Computed values

When P substituting for Te in TaWS2Te2 (P-6m2) (1 in 8) is calculated with r²SCAN+D3(BJ), the density of states within about 0.4 eV of the Fermi energy is 0.474 states/eV per atom.
We ran DFT (PBEsol) on C_i^{0} in zirconium vanadium molybdenum nitride ZrV3Mo2N6 (P3m1) (48-atom simulation cell, with respect to the elemental phases) and found that its formation energy is 4.6 eV.
We ran DFT (PBEsol) on a (100)-cut slab of Sc4GeS3 (thickness ≈ 8 Å, In substituted for the outermost Sc) and found that its mean nearest-neighbour (NN) spacing is 2.610 Å, its vertical distance between the top and bottom atoms is 7.372 Å and its nearest-neighbor distance between a substituted site and the rest of the film is 2.580 Å.
When Hf2VPtSe6Te2 (Pm) is calculated with r²SCAN+D3(BJ), the cell volume per atom is 25 Å³/atom.
When a neutral Ga-on-Al antisite (site 5 of 5) in Ga2Al5PAs6 (Cm) (28-atom cell) is calculated with r²SCANh, the calculated largest energy gap near the Fermi level is 2.171 eV and the calculated energy of the lowest unoccupied state relative to the highest occupied state is 2.171 eV.
When CeRu4Sn6 intermetallic (I-42m) is calculated with HSE06 hybrid DFT, the calculated Eg (direct) is 0.380 eV.
We ran vdW-DF-cx on a (11-20) slab of Ru3Ir intermetallic (P-6m2) (8.1 Å slab) and found that its vacuum work function is 4.3 eV.
We ran evGW@r²SCAN on MoSeTe (P63mc) and found that its calculated largest energy gap near the Fermi level is 1.110 eV and its calculated energy of the lowest unoccupied state relative to the highest occupied state is 1.110 eV.
We ran DFT (PBEsol) on the zinc lead tin telluride Zn2PbSnTe4 (P2/m) and found that its calculated band gap is 0.0 eV.
When the hafnium zirconium vanadium selenide Hf2Zr2VSe10 (C2/m) is calculated with rVV10, the formation energy from the elements is -1.1 eV per atom.
When a (0 0 1) slab of yttrium iron fluoride YFeF6 (Fm-3m) (12.3 Å slab) is calculated with PET-OMat-S (machine-learned potential), the γ_surf is 0.6 J/m².
When Sb_W (next to 4 S and 2 Se) in a sheet of WSSe (x_Sb = 25%) is calculated with HSE06 hybrid DFT, the calculated largest energy gap near the Fermi level is 0.401 eV and the calculated energy of the lowest unoccupied state relative to the highest occupied state is 0.000 eV.
We ran r2SCAN meta-GGA on a neutral Ni vacancy in MoNiB2 (Pnma) (32-atom cell) and found that its density of states within about 0.4 eV of the Fermi energy is 0.284 states/eV per atom.
We ran mTASK on the cadmium zinc selenide CdZnSe2 (Pmn21) and found that its calculated band gap is 2.5 eV. In experiments on CdZnSe2 (alloy, F-43m), the band gap is 2.1 eV (experimental value quoted from Adachi's 2009 compilation).
When La4Sc (I4/mmm) is calculated with r2SCAN meta-GGA, the density of states within about 0.2 eV of the Fermi energy is 1.411 states/eV per atom.
When the cadmium tin telluride Cd3SnTe4 (I-42m) is calculated with DFT (PBEsol), the calculated largest energy gap near the Fermi level is 0.580 eV and the calculated energy of the lowest unoccupied state relative to the highest occupied state is 0.580 eV.
We ran r2SCAN meta-GGA on SrCaIrPtSn4 (Amm2) and found that its bulk modulus B0 is 69 GPa.
We ran DFT (PBEsol) on Cd_Sc (15-fold site) in scandium silicide Sc5Si3 (P63/mcm) (site fraction 1/20) and found that its density of states within about 0.4 eV of the Fermi energy is 0.682 states/eV per atom.
We ran TM on Mn_Fe in Fe2AlB2 MAB phase (site fraction 1/10) and found that its density of states within about 0.4 eV of the Fermi energy is 0.366 states/eV per atom, its spin polarization near the Fermi level is 11.09 %, its net spin magnetic moment per cell is 12.55 μ_B and its maximum local spin moment is 1.331 μ_B.
We ran HSE06 hybrid DFT on aluminium nitride (Fm-3m) and found that its calculated largest energy gap near the Fermi level is 6.070 eV and its calculated energy of the lowest unoccupied state relative to the highest occupied state is 6.070 eV. In experiments on AlN (phase not stated), the band gap is 6.2 eV (extrapolated to 0 K, Varshni fit).
When Cd substituting for In in Ag2In2SSe3 (C2) (1 in 8) is calculated with optB86b-vdW, the calculated energy of the lowest unoccupied state relative to the highest occupied state is 0.000 eV.
We ran r2SCAN meta-GGA on a (1 1 0) slab of Ti2CoGa intermetallic (P4/mmm) (9.8 Å slab) and found that its vacuum work function is 4.2 eV.
When a (10-10) slab of SrLa2 intermetallic (P-3m1) (13.1 Å slab) is calculated with HSE12s, the calculated band gap is 0.0 eV.
When a (1 1 0) slab of Zr5Fe4Co intermetallic (P4/mmm) (4.4 Å slab) is calculated with DFT (PBEsol), the γ_surf is 1.9 J/m².
When Sc_Mo in WC-type molybdenum mononitride (x_Sc = 25%) is calculated with r2SCAN meta-GGA, the cell length a is 2.898 Å, the lattice parameter c is 2.814 Å, the avg. dopant–NN distance (6 neighbors) is 2.213 Å and the volume change per atom is 1.784 %.
When ScCo intermetallic (Pm-3m) is calculated with PBEsol+DMFT, the largest persistent d-electron local moment in the paramagnet is 0.183 μ_B and the maximum equal-time d-shell moment is 1.353 μ_B.
We ran DFT-LDA on Ba_Y^{0} in barium yttrium manganese phosphide BaYMn4P4 (P4/mmm) (40-atom supercell) and found that its density of states within about 0.4 eV of the Fermi energy is 0.755 states/eV per atom, its spin polarization near the Fermi level is -19.88 %, its net spin magnetic moment per cell is 24.26 μ_B and its maximum local spin moment is 1.603 μ_B.
We ran optPBE-vdW on V_Fe^{0} (next to 2 Fe, 2 Mn and 8 Ni) in Mn2Fe4PdNi5 intermetallic (P2/m) (24-atom supercell) and found that its density of states within about 0.4 eV of the Fermi energy is 1.142 states/eV per atom, its spin polarization near the Fermi level is -3.52 %, its net spin magnetic moment per cell is 35.16 μ_B and its maximum local spin moment is 3.238 μ_B.
We ran PBEsol+DMFT on Ta substituting for V in VMo2CrN4 (P3m1) (1 in 4) and found that its largest persistent d-electron local moment in the paramagnet is 0.758 μ_B and its maximum equal-time d-shell moment is 2.023 μ_B.
When a (11-20) slab of Ca4Ag2ZnGa intermetallic (R-3m) (7.7 Å slab) is calculated with WC (remark: doubtful: it includes the strain energy of another functional's geometry), the γ_surf is 0.9 J/m².
We ran DFT (PBEsol) on a neutral Co vacancy in Co2Al3 (I4/mmm) (25-atom cell) and found that its density of states within about 0.4 eV of the Fermi energy is 0.429 states/eV per atom, its spin polarization near the Fermi level is 4.05 %, its net spin magnetic moment per cell is 2.621 μ_B and its maximum local spin moment is 0.566 μ_B.
We ran HSE06 hybrid DFT on a (0 1 0)-oriented InGaS2Se surface (Cm) (7.6 Å slab) and found that its conduction band minimum below the vacuum level is 3.9 eV.